DFT results

[DFT (PBEsol)] TiIn3O6 (R3): softest optical mode frequency at q = 0 (negative if unstable) = 107.9 cm-1
[PBE+D3(BJ)] LiOH (P4/nmm), +1.5% uniaxial strain along [100]: softest optical mode frequency at q = 0 (negative if unstable) = 288.6 cm-1, average electronic part of the relative permittivity = 2.372, long-wavelength refractive index n∞ averaged over polarisation directions = 1.540; vs experimental value: unstrained LiOH (P4/nmm): refractive index = 1.464 (at 589 nm)
[Stillinger-Weber (force field)] ordered Hg0.5Zn0.5Te (P-4m2, tetragonal), uniaxial [001] strain of -4.5%, laterally clamped: softest optical mode frequency at q = 0 (negative if unstable) = 67.30 cm-1
[DFT (PBEsol)] perovskite MgGeO3 (Pnma, orthorhombic), biaxial ε∥ = -0.5%, (001) plane: softest optical mode frequency at q = 0 (negative if unstable) = -74.12 cm-1, average electronic part of the relative permittivity = 4.001, long-wavelength refractive index n∞ averaged over polarisation directions = 2.000; vs experimental value: unstrained MgGeO3 (phase not stated): refractive index = 1.741 (at 589 nm, least principal value)
[DFT (PBE)] BN (F-43m), +2% biaxial strain in the (001) plane, other dimensions held: softest optical mode frequency at q = 0 (negative if unstable) = 973.8 cm-1, average electronic part of the relative permittivity = 4.661, long-wavelength refractive index n∞ averaged over polarisation directions = 2.159, birefringence (ne − no) = -0.021; vs experimental value: unstrained BN (cubic, F-43m): refractive index = 2.12; unstrained BN (hexagonal layered (hBN), P63/mmc): size of the birefringence = 0.9 (single crystal, at 250 nm, optically negative, imaging spectroscopic ellipsometry); unstrained BN (zincblende, F-43m): electronic permittivity = 4.5
[PET-OMAD-S (machine-learned potential)] cubic TiCaO3 (Pm-3m, cubic), 6 GPa: softest optical mode frequency at q = 0 (negative if unstable) = -113.6 cm-1
[DFT-LDA] Sn2NCl (P-4m2, tetragonal): softest optical mode frequency at q = 0 (negative if unstable) = -43.50 cm-1
[r2SCAN meta-GGA] ordered InAs0.5Sb0.5 (P3m1, trigonal), 4.5 GPa: softest optical mode frequency at q = 0 (negative if unstable) = 26.39 cm-1
[SevenNet-0 (machine-learned potential)] InGaN2 (P-4m2), -1% biaxial strain in the (001) plane: softest optical mode frequency at q = 0 (negative if unstable) = 140.0 cm-1
[PET-MAD-S 1.6 (machine-learned potential)] InAlPAs (P3m1), +3% uniaxial strain along [11-20]: softest optical mode frequency at q = 0 (negative if unstable) = 73.92 cm-1
[DFT-LDA] ordered Mg0.5Zn0.5O (P-4m2, tetragonal), biaxial ε∥ = -0.5%, (001) plane: softest optical mode frequency at q = 0 (negative if unstable) = 179.6 cm-1
[DFT (PBEsol)] YNaAsBr (P4/mmm, tetragonal), biaxial ε∥ = -2%, (001) plane: softest optical mode frequency at q = 0 (negative if unstable) = 62.82 cm-1
[SevenNet-0 (machine-learned potential)] SnGeSi4N8 (Pm, monoclinic): softest optical mode frequency at q = 0 (negative if unstable) = 86.58 cm-1
[DFT (PBE)] InBPAs (Pmm2, orthorhombic): softest optical mode frequency at q = 0 (negative if unstable) = 67.88 cm-1
[PET-OMat-S (machine-learned potential)] Zr2CsP2 (I4/mmm, tetragonal): softest optical mode frequency at q = 0 (negative if unstable) = 35.54 cm-1
[DFT (PBEsol)] ordered Hf0.5Zr0.5O2 (Pc, monoclinic): softest optical mode frequency at q = 0 (negative if unstable) = 127.7 cm-1, average electronic part of the relative permittivity = 5.301, long-wavelength refractive index n∞ averaged over polarisation directions = 2.302
[PET-OMat-S (machine-learned potential)] GaIn2As2Sb (Imm2, orthorhombic): softest optical mode frequency at q = 0 (negative if unstable) = 52.57 cm-1
[PET-OMAD-S (machine-learned potential)] MoHfN2 (C2/m, monoclinic): softest optical mode frequency at q = 0 (negative if unstable) = 94.15 cm-1
[MACE-MPA-0 (machine-learned potential)] ZrHf2S6 (Immm, orthorhombic): softest optical mode frequency at q = 0 (negative if unstable) = -37.86 cm-1
[DFT (PBEsol)] ZrTiN2 (P4/mmm): softest optical mode frequency at q = 0 (negative if unstable) = 226.7 cm-1
[DFT-LDA] AlGaInSb3 (P3m1, trigonal): softest optical mode frequency at q = 0 (negative if unstable) = 34.34 cm-1
[DFT (PBE)] TiO2 (Fd-3m, cubic): softest optical mode frequency at q = 0 (negative if unstable) = 29.86 cm-1, average electronic part of the relative permittivity = 3.224, long-wavelength refractive index n∞ averaged over polarisation directions = 1.796, birefringence (ne − no) = 0.000; vs experimental value: TiO2 (anatase, I41/amd): refractive index = 2.55 (in air); TiO2 (rutile, P42/mnm): electronic permittivity = 7.37 (weighted mean over directions), size of the birefringence = 0.287 (mean value)
[PET-OMat-S (machine-learned potential)] AgTi2 (I4/mmm, tetragonal), uniaxial [110] strain of +3%, laterally clamped: softest optical mode frequency at q = 0 (negative if unstable) = 112.8 cm-1
[PET-OMat-S (machine-learned potential)] rock-salt ScAs, (001) biaxial strain, ε∥ = +2%, ε⊥ = 0: softest optical mode frequency at q = 0 (negative if unstable) = 188.9 cm-1